Simulation summary

Compound  Symmetry  System  Theory  Remark  Result  observed
GaAlIn2N3As  No. 8  -  DFT-HSE06  -  E_f -0.17 eV/atom  -
GaIn3Se2S2  No. 8  at 1.5 GPa  HSE06+D3(BJ)  -  theoretical band gap E_g 1.62 eV  -
intermetallic LaAu2ZnCd  No. 22  -  DFT-HSE06  -  mean atomic volume 22.5 Å³/atom  -
AlIn5P4As2  No. 156  -  DFT (LDA)  -  theoretical E_g (direct) 0.223 eV  -
Rh3Ir  Pm-3m  -3% uniaxial strain along [001]  PET-OMat-S (machine-learned potential)  -  frequency of the lowest Γ-point optical mode (negative values denote imaginary frequencies) 138.1 cm^-1  -
MgCl2  I-42d  -  PET-OMat-S (machine-learned potential)  -  mean atomic volume 33.3 Å³/atom  MgCl2 (P-3m1): volume 22.68 Å³/atom (diffraction)
Pt2TaSSe5  No. 156  -1.6% biaxial strain in the (0001) plane  rVV10  -  frequency of the lowest Γ-point optical mode (negative values denote imaginary frequencies) 19.37 cm^-1  -
1T-PdSe2  No. 164  +1% uniaxial strain along [0001]  DFT-HSE06  -  theoretical band gap E_g 0.00 eV  unstrained PdSe2 (layered pentagonal, Pbca): band gap 0.49 eV (300 K, photoconductor spectral response)
ScO2  C2/m  -  DFT-HSE06  -  theoretical E_g (direct) 5.479 eV  -
In2BNAs2  No. 8  -  r2SCAN+SOC  -  E_f -0.11 eV/atom  -
scandium aluminum nitride Sc2AlN3  No. 164  -  DFT-PBEsol  without LO-TO splitting  highest Γ-point phonon frequency 698 cm^-1  -
SrBaAsBr  No. 160  -  DFT-HSE06  -  theoretical band gap E_g 2.21 eV  -
calcium nickel aluminum silicide CaNiAlSi2  No. 119  on the lattice of CaPdAlSi2  DFT-r2SCAN  -  N(E) within ~0.2 eV of E_F 0.251 states/eV per atom  -
Ge3PbC4  No. 187  -  rev-vdW-DF2  -  E_f 1.35 eV/atom  -
AlGa3N2As2  No. 8  -  DFT-HSE06  -  mean atomic volume 16.4 Å³/atom  -
strontium yttrium silicide Sr3YSi4  No. 8  -  DFT-PBEsol  -  N(E) within ~0.4 eV of E_F 0.541 states/eV per atom; ΔE_mix vs. Cmcm YSi and Cmcm SrSi 67.97 meV/atom  -
Hg2Cd2Mg2TeS5  No. 5  +3% uniaxial strain along [010]  DFT-HSE06  -  mean atomic volume 26.3 Å³/atom  -
yttrium platinum germanide YPt2Ge2  No. 139  -  OFR2  -  N(E) within ~0.2 eV of E_F 0.515 states/eV per atom  -
ruthenium iridium silicide Ru2IrSi3  No. 123  -  r2SCAN-L  -  E_f -0.37 eV/atom  -
FeSi-type RuSi  No. 198  -3% biaxial strain in the (111) plane  PET-MAD-S 1.6 (machine-learned potential)  -  frequency of the lowest Γ-point optical mode (negative values denote imaginary frequencies) 124.9 cm^-1  -
V3In  Pm-3n  at 6 GPa  DFT-r2SCAN  -  a-axis length 4.885 Å; mass density 7.624 g/cm^3; mean NN distance 2.515 Å; average distance from the V site to its 14 nearest neighbors 2.839 Å  -
AlInNi2Pt2Ti2  No. 115  at 3 GPa  DFT-PBEsol  -  N(E) within ~0.2 eV of E_F 0.792 states/eV per atom  -
sodium barium arsenide NaBaAs  No. 216  -  DFT-PBEsol  -  frequency of the lowest Γ-point optical mode (negative values denote imaginary frequencies) 131.8 cm^-1; average ε_∞ 6.923; direction-averaged lattice contribution to the thermal conductivity at 300 K 2.092 W/(m·K); lattice thermal conductivity (κ_xx + κ_yy + κ_zz)/3 at 300 K with one isotope per element 2.095 W/(m·K); directionally averaged long-wavelength refractive index 2.631; double refraction (n_e − n_o) 0.000  -
AgPtC4N4  No. 63  -  rVV10  without LO-TO splitting  highest Γ-point phonon frequency 2196 cm^-1  -
AlGaCdSSe3  No. 1  -2% biaxial strain in the (001) plane  DFT-PBEsol  -  theoretical E_g (direct) 1.905 eV  -
TiSHI  R3m  -  rVV10  without LO-TO splitting  highest Γ-point phonon frequency 908 cm^-1  -
SnZnSeTe  Pm  -  optB88-vdW  -  mean atomic volume 31.4 Å³/atom  -
Cu3Ni3Sn2  Fmmm  +3% biaxial strain in the (100) plane  optB88-vdW  -  N(E) within ~0.2 eV of E_F 0.547 states/eV per atom  -
intermetallic Fe3CoMn2  No. 123  -  DFT (LDA)  doubtful  mean atomic volume 9.8 Å³/atom  -
Cd3Mg3Se2Te4  No. 156  +1% biaxial strain in the (0001) plane  GLLB-SC  -  theoretical E_g (direct) 2.036 eV  -
yttrium zirconium tin carbide YZrSnC  No. 186  -  DFT-r2SCAN  -  theoretical band gap E_g 0.00 eV  -
La2Y2PSbBi2  No. 10  +1.2% biaxial strain in the (100) plane  DFT-PBEsol  without LO-TO splitting  highest Γ-point phonon frequency 218 cm^-1  -